[G0W0 with spin-orbit coupling] Ga2Al2C3 (space group R-3m): computed VBM–CBM gap = 1.28 eV
[r2SCAN+rVV10] Li3Hf5Co3Ni2Ge5 (space group C2): heat of formation = -0.59 eV atom⁻¹
[r2SCAN+rVV10] Ca2Y3Se4I2 (space group P-3m1): B0 = 39 GPa
[Meep, on r2SCAN with the gap of HSE06] platinum sulfide (PtS) (space group P42/m): polarization extinction ratio (PER) of the wire grid at 193 nm = 28.0 dB, wire-grid polarizer transmittance at 193 nm = 28 %
[r²SCAN] delafossite YCuO2 (space group R-3m): mean O 1s core-level shift due to screening = 1.51 eV
[optB86b-vdW] Os-Pt compound OsPt2 (space group P-3m1): average volume per atom = 14.9 Å^3/atom
[r²SCAN] scandium magnesium ruthenium antimonide (ScMgRuSb) (space group F-43m): crystallographic density Dx = 6.94 g cm⁻³, formation energy with respect to competing phases = 245 meV atom⁻¹, cohesive energy (E_coh) = 4.03 eV atom⁻¹
[GGA-PBEsol] indium tin oxide (In7SnO12) (space group R-3): phonon-limited resistivity along the most conductive direction at 300 K = 10.09 uOhm cm, electrical resistivity anisotropy ratio (max/min) = 1.03, resistivity due to phonon scattering at 77 K, calculated with Ziman's formula = 0.30 uOhm cm, phonon-limited (1/ρ)(dρ/dT) at T = 300 K = 0.535 % per K, electron momentum relaxation time at 300 K (Drude model) = 57.1 fs, plasma frequency (PBEsol) = 2.89 eV
[r2SCAN+rVV10] Li-Mo-Ru-In compound LiMoRuIn (space group F-43m): B0 = 172 GPa
[TASK] rubidium potassium palladium phosphide (RbKPdP2) (space group Cmcm): computed VBM–CBM gap = 1.43 eV
[r2SCAN+rVV10] potassium gallium oxide (KGaO2) (space group Ima2): average volume per atom = 15.2 Å^3/atom; vs expt.: KGaO2 (Pbca): volume = 15.07 Å³/atom (diffraction)
[Boltzmann equation in r2SCAN+rVV10] Bi2SeS2 (space group R-3m), temperature: 300: direction-averaged lattice contribution to the thermal conductivity at 300 K from Boltzmann transport theory at the r2SCAN level = 2.41 W/m·K, lattice thermal conductivity along the least conductive direction at 300 K (BTE, r2SCAN) = 0.86 W/m·K, κL anisotropy (max/min) at 300 K from the r²SCAN phonon BTE = 3.70, mean relative phonon linewidth at 300 K (BTE, r2SCAN) = 3.42 %, fraction of the phonon thermal conductivity carried by interband tunneling at 300 K (r2SCAN BTE) = 5.70 %; vs expt.: Bi2SeS2 (Pnma): thermal conductivity = 0.72 W/(m K) (polycrystal, 98% dense, 295 K, less the electrons' part, laser flash)
[r2SCAN+rVV10] LiGaGeSe4 (space group I-4), (100) surface plane: valence band maximum below the vacuum level = 5.93 eV
[PBEsol, with HSE06's band energies] BN (space group P63/mmc), carriers: holes: hole mobility along the highest-mobility axis (full matrix elements) = 190 cm² V⁻¹ s⁻¹, basal-plane hole mobility (tetragonal, trigonal or hexagonal crystal) = 190 cm² V⁻¹ s⁻¹, hole mobility μh along the tetragonal, trigonal or hexagonal c axis = 4 cm² V⁻¹ s⁻¹, product of the hole mobility and the 3/2 power of the relative DOS effective mass = 2000 cm² V⁻¹ s⁻¹, τm (holes) = 85 fs, magnitude of the thermoelectric power α for hole doping of 10¹⁸ cm⁻³ within that model = 680 uV/K
[r2SCANh, of the electrons alone, at long wavelengths] GaGe2Si2As (space group P212121): refractive index = 3.385, linear birefringence = 0.059
[Boltzmann equation in r2SCAN+U] Hg2Ni3TeO8 (space group P2/c) (remark: without scattering by spins): r2SCAN+U Boltzmann-transport phonon thermal conductivity anisotropy factor (highest/lowest direction) at T = 300 K = 1.87, lattice thermal conductivity along the least conductive direction at 300 K (BTE, r2SCAN+U) = 7.84 W/m·K, directionally averaged κL at 300 K (BTE, r2SCAN+U) = 10.65 W/m·K